Simulation summary

crystal	space group	system	lab value	functional	result
BeO	Pm-3n	at 5 GPa	BeO (P63mc) at ambient pressure: volume 6.90 Å³/atom (diffraction)	r2SCAN	atomic volume 8.2 Å3/atom
BaCaBiSbO6	R3	-	-	SOGGA11	average electronic part of the relative permittivity 4.971; mean long-wavelength refractive index 2.230; refractive index difference n_e − n_o -0.097